DFT results

* MgAl₂O₄ spinel (Fd3̄m, No. 227): hybrid DFT (HSE06) (remark: the highest polar mode's) ωTO(Γ) 677 1/cm
* pyrite-type NiSe2 (Pa-3): r²SCAN+rVV10 formation energy per atom -0.35 eV atom⁻¹; vs experiment: formation enthalpy = -108.9 kJ/mol (298 K, quoted from Gmelin's Handbook of Inorganic Chemistry)
* LaNi₁₂B₆ (Cmc2₁, No. 36): RPBE a-axis lattice constant 9.691 angstrom, unit cell dimension b 7.477 angstrom, unit cell dimension c 11.183 angstrom; vs experiment: a = 9.598, b = 7.414, c = 11.075 Å (diffraction, on the paper's own axes)
* CsCl-type CsI: vdW-DF2 a-axis lattice constant 4.692 angstrom; vs experiment: a = 4.571 Å (CsCl type)
* TaPt₃ (P2₁/m, No. 11): RPBE a-axis lattice constant 4.954 angstrom, unit cell dimension b 5.630 angstrom, unit cell dimension c 9.435 angstrom, β 100.61 °
* CdI2-type GeI2 (P-3m1): DFT (r2SCAN) formation energy per atom -0.31 eV atom⁻¹; vs experiment: formation enthalpy = -77.83 kJ/mol (powder, 298 K, solution calorimetry)
* β-PbO₂ (P4₂/mnm, No. 136): r²SCAN+rVV10 a-axis lattice constant 4.958 angstrom, unit cell dimension c 3.406 angstrom; vs experiment: a = 4.94, c = 3.36 Å (rutile type)
* LuSi (Cmcm, No. 63): DFT (PBEsol) formation energy per atom -0.86 eV atom⁻¹